tetragonal Sc4GaGe3O4 (space group P-42m, #111) by r2SCAN => shear modulus 49 GPa, modulus of elasticity in tension 126 GPa
tetragonal ZnB2S4 (space group I-4, #82), temperature: 300 by r2SCAN => r2SCAN Boltzmann-transport lattice thermal conductivity κl along the best-conducting direction at 300 K 18.67 W m-1 K-1, average lattice thermal conductivity κL at 300 K without isotope scattering (Boltzmann transport equation, r2SCAN) 18.32 W m-1 K-1, τ_4ph⁻¹/τ_tot⁻¹ for heat-carrying modes (r2SCAN-BTE, T = 300 K) 3.1 %, Λ50 at 300 K (phonon BTE, r2SCAN) 181.6 nm, BTE-calculated LTC along the a axis at 300 K using r2SCAN 16.99 W m-1 K-1, BTE-calculated b-direction phonon thermal conductivity κph at 300 K in r2SCAN 16.99 W m-1 K-1
hexagonal Mg3W2Mo3N10 (space group P63/mmc, #194) by r2SCAN => volume per atom 10 Å^3/atom
Sn13Te10S3 (space group R3) by r2SCAN+rVV10 => volume per atom 30 Å^3/atom
cubic MgSc6S8 (space group Fm-3m, #225) by r2SCAN, from the optical spectrum => conduction-electron plasma energy 4.64 eV
hexagonal Ti5Sn3O (space group P63/mcm, #193) by r2SCAN+rVV10 => crystallographic density Dx 6.85 g cm⁻³, decomposition energy ΔEd (compound minus competing phases) 10 meV per atom, atomisation energy per atom 5.17 eV per atom, total density of states (TDOS) at EF 0.60 per eV per atom
trigonal TaBi7H2 (space group P-3, #147) by r2SCAN => net magnetic moment μ 0.0 μB/atom
Bi3Se4 (space group R-3m) by r2SCAN+D4 => volume per atom 29 Å^3/atom; vs measured: volume 29.67 Å³/atom (diffraction)
trigonal Li2V3Se4 (space group P-3m1, #164), temperature: 300 by Boltzmann equation in r2SCAN => r2SCAN average phonon linewidth-to-frequency ratio at 300 K 1.0 %, off-diagonal fraction κOD/κL at 300 K (BTE, r2SCAN) 1.90 %
trigonal BaNi8 (space group P-3, #147), element: Ba by a learned potential, harmonic, on a structure that the potential relaxed and DFT didn't => lowest zone-center optical phonon frequency (MLIP, imaginary shown as negative) -18 cm-1, highest Γ-point phonon frequency without LO-TO splitting (machine-learning potential) 298 cm-1, phonon ω_min over cell-doubling q (ML potential, < 0 if imaginary) -18 cm-1, largest imaginary phonon frequency from a machine-learning potential (given as negative, 0 if none) -18 cm-1, MLIP maximum phonon frequency 303 cm-1
Cd2B9N9 (space group P-1) by r2SCAN => volume per atom 11 Å^3/atom
orthorhombic Sc2SeS2 (space group Immm, #71) by derived from AMSET without the carriers' screening of phonons (r2SCAN's bands fitted to HSE06's, with spin-orbit coupling), and from the phonons' Boltzmann equation (r2SCAN) => ZT_max (n-type, T = 900 K, κph scaled from 300 K) 0.41
monoclinic BiSn4PTe4 (space group Cm, #8), species: O2 by r2SCAN => energy released on O2 uptake 6.42 eV per molecule, first-step gravimetric O2 capacity 4.6 %
hexagonal ScHTe (space group P-6m2, #187) by r2SCAN => crystallographic density Dx 5.75 g cm⁻³, decomposition energy ΔEd (compound minus competing phases) 14 meV per atom, atomisation energy per atom 3.93 eV per atom
monoclinic magnesium cobaltite (space group P2/m, #10), (20-1) facet, NM calculation by r2SCAN => surface energy per unit area 2.0 J m⁻²
ScNb3O6 (space group P6322), temperature: 300 by r2SCAN => r2SCAN Boltzmann-transport lattice thermal conductivity κl along the best-conducting direction at 300 K 33.37 W m-1 K-1, average lattice thermal conductivity κL at 300 K without isotope scattering (Boltzmann transport equation, r2SCAN) 26.15 W m-1 K-1, τ_4ph⁻¹/τ_tot⁻¹ for heat-carrying modes (r2SCAN-BTE, T = 300 K) 2.2 %, Λ50 at 300 K (phonon BTE, r2SCAN) 67.4 nm, BTE-calculated LTC along the a axis at 300 K using r2SCAN 33.37 W m-1 K-1, BTE-calculated b-direction phonon thermal conductivity κph at 300 K in r2SCAN 33.37 W m-1 K-1
alpha-Cu3V2O8 (space group P-1) by r2SCAN+U => volume per atom 12 Å^3/atom; vs measured: volume 11.98 Å³/atom (diffraction)
rhombohedral InAl4BiSb4 (space group R3m, #160), (11-20) facet by r2SCAN+rVV10 => surface energy per unit area 0.6 J m⁻²
tetragonal Cu2(NH3)4SO4 (space group I-42d, #122) by r2SCAN+U => net magnetic moment μ 0.0 μB/atom
trigonal MgCdZnAsP (space group P3m1, #156) by r2SCAN+rVV10 => net magnetic moment μ 0.0 μB/atom
Mg2HfIr2Ag (space group P4/mmm) by r2SCAN => line resistivity at 8 nm linewidth and 300 K (square cross-section, r2SCAN) 11.7 μΩ cm
monoclinic tungsten sulfoselenide (space group Pm, #6) by r2SCAN+rVV10 => formation energy from the elements -0.8 eV per atom
trigonal Ta6Si2O11 (space group P-3m1, #164) by r2SCAN => volume per atom 11 Å^3/atom
SbAs (space group Pnma) by r2SCAN+rVV10 => crystallographic density Dx 6.16 g cm⁻³, atomisation energy per atom 2.91 eV per atom, total density of states (TDOS) at EF 0.044 per eV per atom; vs measured: SbAs (hexagonal, R-3m): density 6 g/cm³ (298 K)
BeCdAs4 (space group F222) by HSE06 => computed minimum direct band gap 1.85 eV
HfN (space group P63/mmc) by r2SCAN => crystallographic density Dx 13.75 g cm⁻³, atomisation energy per atom 7.49 eV per atom, total density of states (TDOS) at EF 0.099 per eV per atom; vs measured: HfN (Fm-3m): cohesive energy 371 kcal/mol, or 8.04 eV per atom; HfN (fcc, Fm-3m): density 13.84 g/cm³ (theoretical density)
Ba(IO3)2·H2O (space group P-1) by r2SCAN => crystallographic density Dx 4.67 g cm⁻³, decomposition energy ΔEd (compound minus competing phases) 0 meV per atom, atomisation energy per atom 3.54 eV per atom; vs measured: Ba(IO3)2(H2O) (monoclinic, C2/c): density 4.657 g/cm³ (291 K)
rhombohedral PtTe (space group R-3m, #166) by r2SCAN+D4 => K0 51 GPa
SeO2 (space group P42/mbc), (401) surface by r2SCAN+rVV10 (remark: perhaps lowered by a distortion) => surface energy per unit area 0.5 J m⁻²
TaV2O6N (space group Pa-3) by r2SCAN => volume per atom 17 Å^3/atom
monoclinic Cs4FeWO8 (space group P21/m, #11) by r2SCAN+U (remark: the magnetic order is undecided) => largest atom-resolved magnetic moment 1.43 μB, magnetic polarization J 0.00 T, energy by which FM order is favored over the best competing order 0.0 meV per magnetic atom
tetragonal CdZnGeSe4 (space group I-4, #82) by r2SCAN => volume per atom 27 Å^3/atom